DFT results

| Formula | Symmetry | Case | Functional | Remark | Work function [eV] | experiment |
|---|---|---|---|---|---|---|
| Zr₂TiN₃ (001) surface | I4/mmm, No. 139 | 13.5 Å thick | r2SCAN+rVV10 | - | 2.13 | - |
| PdNiSi2 | Pmn21 | (100) surface, 5.1 Å film | DFT-PBEsol | - | 4.57 | - |
| BaFe2S4 | I4/m | (100) surface, 3.6 Å film | DFT-PBE | doubtful | 4.29 | - |
| Mg₃Au | - | (0001) film, film thickness ~13 Å | DFT-PBEsol | - | 3.35 | - |
| Tb₃Al (111) surface | Pm3̄m, No. 221 | 5.5 Å thick | DFT-PBE | - | 3.33 | - |
| Zr4CrN5 | Immm | (010) surface, 6.8 Å film | DFT-PBEsol | - | 2.71 | - |
| ordered Nb₀.₅Ta₀.₅Mo (110) surface | Fm3̄m, No. 225 | 6.8 Å thick | DFT-PBEsol | - | 4.69 | - |
| ordered W₀.₅Mo₀.₅Ge₀.₅Si₁.₅ (010) surface | Amm2, No. 38 | 4.6 Å thick | WC | - | 4.49 | - |
| FeNiP₄ (110) surface | P2/m, No. 10 | 7.5 Å thick | DFT-PBEsol | doubtful | 5.23 | - |
| In | Im-3m | (111) surface, 5.5 Å film | DFT-PBE | - | 4.08 | In (I4/mmm): work function = 4.09 eV (polycrystal, photoelectric effect) |
| InSbSe3 | C2/m | sheet, 1 layer | DFT-HSE06 | - | 5.60 | - |
| TiFeSb | - | (110) film, thickness ≈ 8 Å, Sc substituted for the outermost Ti | DFT-PBEsol | - | 3.72 | - |
| MnIrB₄ (110) surface | Pmm2, No. 25 | 9.7 Å thick | DFT-PBEsol | doubtful | 5.33 | - |
| Pd (110) surface | Fm3̄m, No. 225 | 11.0 Å thick | DFT-PBEsol | - | 4.86 | work function = 5.13 eV ((110) face, Experiment quoted from Yagi et al.) |
| TiSiGe (001) surface | P2/c, No. 13 | 9.0 Å thick | DFT-PBEsol | - | 4.74 | - |
| AgCu₂AuSn₂ (100) surface | I4mm, No. 107 | 4.1 Å thick | DFT-PBEsol | - | 4.33 | - |
| Mg₂Sn₂As₃ (112̄0) surface | R3m, No. 160 | 10.1 Å thick | DFT-r2SCAN | - | 4.24 | - |
| ordered Hf₀.₅Ti₀.₅Si (100) surface | Pmn2₁, No. 31 | 3.7 Å thick | DFT-PBEsol | - | 4.21 | - |
| HfSTe | P3m1, No. 156 | sheet, 1-layer | DFT (LDA) | - | 4.91 | - |
| NiSi | - | (001) film, thickness ≈ 11 Å, Ge substituted for the outermost Si | DFT (LDA) | - | 4.73 | - |
| TaSn₃Se₈ | C2/m, No. 12 | sheet, 1-layer | r2SCAN+rVV10 | - | 5.64 | - |
| ordered GaTe₀.₅Se₀.₅ | - | neutral Ga_Se defect in a sheet, calculated in a cell of 36 atoms | DFT-PBE | doubtful | 4.86 | - |
| CoCu (112̄0) surface | P6̄m2, No. 187 | 5.0 Å thick | DFT-PBE | - | 4.45 | - |
| Fe | - | (110) film, thickness ≈ 8 Å, Co substituted for the outermost Fe | DFT-PBE | - | 4.77 | - |
| L10 PdPt (110) surface | - | 17.5 Å thick | DFT-PBEsol | - | 5.50 | - |
| BaFe₂P₂ (100) surface | I4/mmm, No. 139 | 7.6 Å thick | revPBE | doubtful | 3.74 | - |
| NaNbSeS (112̄0) surface | P6̄m2, No. 187 | 3.4 Å thick | DFT-PBE | doubtful | 3.68 | - |
| RuNiGe₂ (110) surface | P4/mmm, No. 123 | 8.5 Å thick | DFT-r2SCAN | - | 4.67 | - |
| Au₃CuSn₄ (100) surface | C2/m, No. 12 | 10.8 Å thick | DFT-PBEsol | - | 4.61 | - |
| Nb₄CN₂ (100) surface | I4/mmm, No. 139 | 8.9 Å thick | DFT-PBE | - | 3.35 | - |
| PtNi2 | Immm | (001) surface, 11.6 Å film | DFT-r2SCAN | - | 4.37 | - |
| CoAuIn₂Al₂ (112̄0) surface | R3̄m, No. 166 | 8.4 Å thick | DFT-PBEsol | - | 4.32 | - |